[DFT (PBEsol)] CrIr2Rh [No. 119], neutral chromium antisite on the rhodium site (CrRh), simulation box of 32 atoms (remark: doubtful): DOS within ~0.4 eV of E_F = 0.977 states/eV per atom, spin polarization near E_F = 17.40 %, cell spin magnetic moment = 8.8 μB, largest atomic spin magnetic moment = 1.446 μB
[DFT (PBEsol)] BaZrO3 (barium zirconate) [No. 167]: calculated bandgap energy = 3.28 eV; vs measured: BaZrO3 (Pm-3m): band gap = 4.93 eV (powder, diffuse reflectance)
[DFT (PBEsol)] YNpSb2 [P4/mmm], (110) surface, 6.1 Å film: DOS within ~0.2 eV of E_F = 2.008 states/eV per atom, spin polarization near E_F = 96.96 %, largest atomic spin magnetic moment = 3.682 μB
[HISS] Ti2NiAu [No. 99], (110) facet, 11.1-Å-thick slab (remark: doubtful: it includes the strain energy of another functional's geometry): specific surface energy = 1.71 J/m2
[OFR2] SrAg4Ge2 [P2/m], neutral O interstitial, 28-atom cell: DOS within ~0.4 eV of E_F = 0.337 states/eV per atom
[r2SCAN meta-GGA] Ba2ZnO3 [No. 15], substitutional calcium on the barium site (CaBa) (site 1 of 2), 1 of 8 replaced: calculated widest band gap in the vicinity of the Fermi level = 3.383 eV, calculated ε(lowest unoccupied) − ε(highest occupied) = 3.383 eV
[HSE06 hybrid DFT] Hg2PoTe [P4/mmm]: calculated bandgap energy = 0.00 eV
[r²SCAN-L] Zr2Ir3PtSi4 [No. 21], substitutional titanium on the zirconium site (TiZr), 1 of 6 replaced: DOS within ~0.4 eV of E_F = 0.426 states/eV per atom
[MACE-MPA-0 (machine-learned potential)] Sr3Ag2 [No. 148], neutral vacant strontium site (VSr) (14-fold site), 30-site supercell, μ_Ag at the Ag-rich limit: defect formation enthalpy ΔH_f = 0.50 eV
[DFT (PBEsol)] YHf4Ru5 [P4/mmm], (110) surface, 4.6 Å film: calculated bandgap energy = 0.00 eV
[HSE06 hybrid DFT] LaZn2GaGe [No. 67], substitutional aluminum on the germanium site (AlGe), 1 of 6 replaced: substitution energy = 0.38 eV
[DFT-LDA] TaW2Mo [No. 71], (010) facet, 8.9-Å-thick slab (remark: doubtful: it includes the strain energy of another functional's geometry): specific surface energy = 3.41 J/m2
[HSE12s] A15 V3Pt [Pm-3n], Sb substituting for Pt, 1 in 8: DOS within ~0.4 eV of E_F = 0.633 states/eV per atom
[HSE06 hybrid DFT] Ag6Mo2O7F3Cl [P3m1], neutral O vacancy (site 1 of 3), 38-atom cell: calculated widest band gap in the vicinity of the Fermi level = 2.858 eV, calculated ε(lowest unoccupied) − ε(highest occupied) = 2.858 eV
[r2SCAN meta-GGA] Sc8C3Se4O [No. 166]: cell parameter a = 6.980 Å, lattice parameter c = 18.24 Å
[DFT (PBEsol)] Sc3Te4 [No. 12] (remark: without LO-TO splitting): top zone-centre optical mode = 269 cm-1